Q: What does r²SCAN+rVV10 give for SnCl2 (Pm)?
A: The computed band gap is 3.0 eV.
Measurements on SnCl2 (Pnma) find a band gap of 3.9 eV (300 K, diffuse reflectance).

Q: What does r2SCAN meta-GGA give for CeRuSn (C2/m, no. 12)?
A: The net moment is 0.0 μB per atom.
In experiments on it, the saturation moment per atom is 0.2367 μB (monoclinic CeCoAl-type 3c superstructure, single crystal, along c, 1.8 K, vibrating sample magnetometry).

Task: estimate the r2SCAN meta-GGA result for CaLu3HfN5 (Cm, no. 8).
Answer: shear modulus 142.8 GPa and Young's modulus 338 GPa

Task: estimate the r2SCAN meta-GGA result for ZnPt(CN)4 (P4_2/mcm, no. 132).
Answer: density 3.14 g/cm³, energy above competing phases 225 meV/atom and cohesive energy 5.58 eV/atom

Q: What does HSEsol give for CsAlI4 (Pnna, no. 52)?
A: The net moment is 0.0 μB per atom.

Task: estimate the r2SCAN meta-GGA result for Ni2Fe(CN)6 (P-31m, no. 162).
Answer: computed band gap 1.9 eV

Q: What does r²SCAN+U+rVV10 give for VMoO3 (R3c, no. 161)?
A: The computed least direct gap is 1.48 eV.

Q: What does r²SCAN+rVV10 give for Cs4NbSbCl12 (P4/mmm, no. 123)?
A: The net moment is 0.0 μB per atom.